Q: What does r2SCAN meta-GGA give for Hf2ZrN2 [R3m]?
A: The formation energy per atom is -1.5 eV/atom.

Task: estimate the r2SCAN meta-GGA result for TiGe<sub>3</sub>O<sub>8</sub> [C2/m] (lattice fixed to that of SnGe<sub>3</sub>O<sub>8</sub>).
Answer: calculated band gap 2.0 eV

Q: What does PET-OMat-S (machine-learned potential) give for TaVNi<sub>6</sub> [Cmmm]?
A: The formation energy per atom is -0.3 eV/atom.

Task: estimate the PET-MAD-S 1.6 (machine-learned potential) result for GaAl<sub>3</sub>P<sub>2</sub>Sb<sub>2</sub> [R3m].
Answer: lowest zone-centre optic mode frequency (negative when imaginary) 45.06 cm^-1

Q: What does r2SCAN meta-GGA give for CuMgO2 [Cmme] (uniaxial strain ∥ [010]: -3%)?
A: The longest Cu–X distance (X = first-shell neighbor) is 1.994 Å and the average transverse strain is 1.286 %.

Task: estimate the WC result for VPt [Pm-3m] (remark: doubtful).
Answer: ⟨v<sub>F</sub>⟩ 3.042 10⁵ m/s and spin polarization near E<sub>F</sub> 48.03 %

Task: estimate the r2SCAN meta-GGA result for zinc selenide (+1% (110) biaxial strain).
Answer: mean κ<sub>lat</sub> (T = 300 K) 18.67 W m⁻¹ K⁻¹ and isotopically pure lattice thermal conductivity κ<sub>pure</sub> at 300 K, averaged over x, y and z 19.84 W m⁻¹ K⁻¹
As measured, unstrained ZnSe (F-43m) has a thermal conductivity of 19 W/(m K) (300 K).

Q: What does DFT (PBEsol) give for Ta<sub>2</sub>W<sub>3</sub>IrAl<sub>2</sub> [P4mm]?
A: The formation energy per atom is -0.1 eV/atom.

Task: estimate the HSE06 hybrid DFT result for LaY<sub>2</sub>Sn [P4/mmm] (remark: doubtful: it includes the strain energy of another functional's geometry).
Answer: formation energy per atom -0.4 eV/atom

Q: What does DFT (PBEsol) give for LiCaCoH<sub>6</sub> [F-43m]?
A: The atomic volume is 8 A^3/atom.

Task: estimate the DFT (PBEsol) result for TaNbAsSb [Pc] (remark: without LO-TO splitting).
Answer: ω<sub>max</sub>(Γ) 291 cm^-1

Q: What does DFT-LDA give for InGa<sub>4</sub>P<sub>5</sub> [Imm2] (remark: doubtful: it includes the strain energy of another functional's geometry)?
A: The formation energy per atom is -0.4 eV/atom.

Q: What does DFT (PBEsol) give for NaAg<sub>3</sub>ZrSe<sub>4</sub> [P-43m] (-1% (111) biaxial strain) (remark: without LO-TO splitting)?
A: The ω<sub>max</sub>(Γ) is 277 cm^-1.

Task: estimate the AM05 result for rutile GeO2 [P42/mnm] (+1.8% shear strain between [001] and [100]).
Answer: lowest zone-centre optic mode frequency (negative when imaginary) 103.3 cm^-1

Task: estimate the r2SCAN meta-GGA result for Co<sub>3</sub>RuGeSi<sub>3</sub> [R3] (remark: without LO-TO splitting).
Answer: ω<sub>max</sub>(Γ) 416 cm^-1

Task: estimate the DFT-LDA result for ScMo<sub>2</sub>Si<sub>2</sub> [P4/mbm].
Answer: electronic DOS in a window of about ±0.2 eV centered on the Fermi energy 0.737 states/eV per atom

Q: What does DFT (PBEsol) give for ScNiSi [P-62m]?
A: The electronic DOS in a window of about ±0.2 eV centered on the Fermi energy is 0.371 states/eV per atom, the polycrystalline shear modulus in the Voigt-Reuss-Hill approximation is 81.87 GPa, the Hill-averaged Young's modulus is 207.0 GPa, the elastic stiffness c11 is 247.1 GPa, the elastic stiffness c12 is 79.20 GPa and the elastic stiffness c13 is 112.1 GPa.

Task: estimate the HSE06+BSE result for ScZrTaO<sub>6</sub> [P4<sub>2</sub>nm] ((001) in-plane biaxial strain of +2.4%, no out-of-plane cell relaxation).
Answer: lowest direct exciton binding energy 0.517 eV and n at 589 nm including e–h interaction 2.282

Task: estimate the HSE06 hybrid DFT result for Cu<sub>2</sub>MgTiS<sub>2</sub>Se<sub>2</sub> [Fmm2].
Answer: lowest zone-centre optic mode frequency (negative when imaginary) 57.57 cm^-1

Task: estimate the SOGGA11 result for Ba<sub>2</sub>Y<sub>2</sub>LiAg<sub>3</sub> [I4mm] ([001] axis strained uniaxially by -1%).
Answer: atomic volume 31 A^3/atom

Q: What does r2SCAN meta-GGA give for ScPtAs [F-43m]?
A: The K<sub>0</sub> is 130 GPa.

Q: What does r2SCAN meta-GGA give for Co3Ga2Ge [Cmmm]?
A: The lowest zone-centre optic mode frequency (negative when imaginary) is 107.6 cm^-1.

Task: estimate the r2SCAN+SOC result for Ti<sub>6</sub>AgGe [P-6m2] (remark: doubtful: the average over energy may be far from the value at the Fermi level itself, and can even change the other way).
Answer: electronic DOS in a window of about ±0.2 eV centered on the Fermi energy 1.048 states/eV per atom

Q: What does WC give for Cs<sub>2</sub>SCl<sub>6</sub> [Fm-3m]?
A: The effective mass of electrons is 0.66 m₀.

Q: What does HISS give for PtSe [R3m]?
A: The calculated band gap is 0.0 eV.

Q: What does r2SCAN meta-GGA give for Sn<sub>2</sub>GeSiAs<sub>4</sub> [I-42m]?
A: The formation energy per atom is 0.2 eV/atom.

Task: estimate the PET-MAD-S 1.6 (machine-learned potential) result for MgZn2AsClI2 [No. 6].
Answer: formation energy per atom -0.9 eV/atom

Q: What does PET-MAD-S 1.6 (machine-learned potential) give for L21 ScCu<sub>2</sub>In?
A: The atomic volume is 16 A^3/atom.
In experiments on it, the volume is 16.09 Å³/atom (diffraction).

Q: What does DFT (PBEsol) give for Sr<sub>2</sub>HfPtO<sub>6</sub> [C2/m] (-1.5% (001) biaxial strain)?
A: The ε(0) is 18.

Task: estimate the DFT-LDA result for cesium auride [Fm-3m].
Answer: atomic volume 41 A^3/atom
As measured, CsAu (Pm-3m) has a volume of 38.60 Å³/atom (293 K, diffraction).

Task: estimate the PET-OMat-S (machine-learned potential) result for HgZn<sub>2</sub>Te<sub>3</sub> [C222<sub>1</sub>].
Answer: polycrystalline shear modulus in the Voigt-Reuss-Hill approximation 18.64 GPa, Hill-averaged Young's modulus 48.22 GPa, Poisson's ratio (Voigt–Reuss–Hill average) 0.294, longitudinal acoustic velocity (polycrystalline average) 3.203 km/s, polycrystalline transverse sound velocity 1.731 km/s and Debye temperature from elastic wave velocities 181.6 K

Q: What does r2SCAN meta-GGA give for Cd<sub>2</sub>Hg<sub>3</sub>S<sub>2</sub>Te<sub>3</sub> [R3m]?
A: The lattice constant a is 4.459 Å, the cell length c is 54.57 Å, the ρ<sub>calc</sub> is 6.753 g/cm³ and the avg. NN distance r<sub>NN</sub> is 2.683 Å.